First-principles data

When Cr3Si (Pm-3n) is measured, the C44 is 128.7 GPa (single crystal, ultrasonic wave speeds).
Task: estimate the AM05 result for A15 trichromium silicide.
Answer: elastic tensor component C33 524 GPa, elastic tensor component C44 157 GPa and elastic tensor component C66 157 GPa